Task: estimate the DFT (PBE) result for orthorhombic Ni$_2$GeSi [Pmn2$_1$] (+1.5% equibiaxial strain in (001)) (remark: doubtful).
Answer: density of states within about 0.2 eV of the Fermi energy 0.296 states/eV per atom and strain energy per atom 3.742 meV atom⁻¹

Q: What does PBE+D3(BJ) give for trigonal Mo$_2$S$_3$Se [P3m1] (under uniaxial strain of +3.6% in the [11-20] direction, other dimensions fixed)?
A: The mean nearest-neighbour distance is 2.419 Å, the minimum first-shell distance around S is 2.395 Å and the maximum distance from S to its first-shell neighbors is 2.429 Å.

Task: estimate the DFT (PBE) result for PbSiCSn [P3m1] (remark: doubtful).
Answer: density of states within about 0.2 eV of the Fermi energy 0.306 states/eV per atom

Task: estimate the DFT (PBE) result for TiO$_2$(B) (uniaxially strained by +2% along [010]).
Answer: V/N 12 Å3/atom
As measured, unstrained TiO2 (P42/mnm) has a volume of 10.38 Å³/atom (diffraction).

Q: What does DFT-LDA give for rock salt PbS (+1% equibiaxial strain in (001)) (remark: doubtful: the gap is so narrow that the bands may be crossed or inverted)?
A: The calculated minimum vertical band gap is 0.047 eV.
When unstrained PbS (rocksalt, Fm-3m) is measured, the smallest direct gap is 0.41 eV (300 K, direct).

Task: estimate the SevenNet-l3i5 (machine-learned potential) result for trigonal HfMo$_2$N$_3$ [P-3m1].
Answer: lowest optical phonon frequency at Γ (imaginary shown as negative) 48.45 1/cm

Task: estimate the DFT (PBEsol) result for AgLiCl2 [R-3m] (-1% uniaxial strain along [0001]).
Answer: lowest optical phonon frequency at Γ (imaginary shown as negative) 87.18 1/cm

Task: estimate the DFT (PBEsol) result for Co2NBr [P3m1] (remark: doubtful).
Answer: unit cell dimension a 3.205 Å, lattice parameter c 6.008 Å, density 6.580 g/cc and mean nearest-neighbour distance 1.950 Å

Task: estimate the EAM (force field) result for beta-W.
Answer: ΔE vs. FCC -66.45 meV atom⁻¹

Task: estimate the PBE0@PBE result for SnSiO4 [Cmmm] (+1.5% shear strain between [010] and [100]).
Answer: calculated energy band gap 4.8 eV

Q: What does PET-MAD-S 1.6 (machine-learned potential) give for monoclinic Mg$_4$S$_3$Te [Cm]?
A: The V/N is 25 Å3/atom.

Q: What does r2SCAN meta-GGA give for CaCdNi5Zn5 [P3m1]?
A: The density of states within about 0.4 eV of the Fermi energy is 0.604 states/eV per atom.

Task: estimate the DFT (PBE) result for rhombohedral LiAsF$_6$ [R-3] (+1% equibiaxial strain in (10-10)).
Answer: CBM effective mass 1.26 m0

Q: What does WC give for monoclinic In$_2$B$_3$N$_3$P$_2$ [Cm] (P = 5 GPa)?
A: The directionally averaged hole effective mass (harmonic mean) is 0.604 m0.

Task: estimate the DFT (PBEsol) result for a two-dimensional crystal of BaSnO$_2$ (lattice fixed to that of PbSnO$_2$).
Answer: calculated minimum vertical band gap 1.115 eV

Task: estimate the r2SCAN meta-GGA result for rock salt KF.
Answer: unit cell dimension a 5.316 Å, density 2.568 g/cc, mean nearest-neighbour distance 2.658 Å, minimum first-shell distance around F 2.658 Å and maximum distance from F to its first-shell neighbors 2.658 Å
Measurements on it find a = 5.34 Å (298 K, x-ray diffraction) and a density of 2.481 g/cm³ (NaCl type, 293 K).

Task: estimate the DFT (PBE) result for ZnHgSTe [R3m] (remark: without LO-TO splitting).
Answer: highest phonon wavenumber at q = 0 (without LO–TO splitting) 274 1/cm

Q: What does rev-vdW-DF2 give for monoclinic Cu$_3$GeO$_4$ [Cm] (P = 3 GPa)?
A: The maximum distance from Ge to its first-shell neighbors is 2.083 Å and the ΔV/V is -5.327 %.

Task: estimate the DFT-LDA result for CdCl2-type NiCl$_2$.
Answer: V/N 17 Å3/atom
Experiment gives it a volume of 20.31 Å³/atom (diffraction).

Task: estimate the revTPSS result for orthorhombic ScBa$_2$Cu$_3$O$_7$ [Pmmm] (remark: doubtful).
Answer: density of states within about 0.4 eV of the Fermi energy 0.271 states/eV per atom

Task: estimate the PET-OMat-S (machine-learned potential) result for tetragonal HfTi$_4$N$_5$ [I4/m] (-1.5% equibiaxial strain in (100)).
Answer: V/N 10 Å3/atom

Task: estimate the DFT (PBE) result for cubic Mg$_3$ZnO$_4$ [Pm-3m].
Answer: V/N 10 Å3/atom

Task: estimate the MACE-MPA-0 (machine-learned potential) result for sudburyite (PdSb) [P6$_3$/mmc] (+4.5% equibiaxial strain in (10-10)) (remark: without LO-TO splitting).
Answer: highest phonon wavenumber at q = 0 (without LO–TO splitting) 144 1/cm

Q: What does SevenNet-0+D3(BJ) (machine-learned potential) give for orthorhombic ZnSnP$_2$ [Fdd2] (I-4 configuration)?
A: The total energy with respect to the I-42d-ordered phase is 0.000 meV atom⁻¹.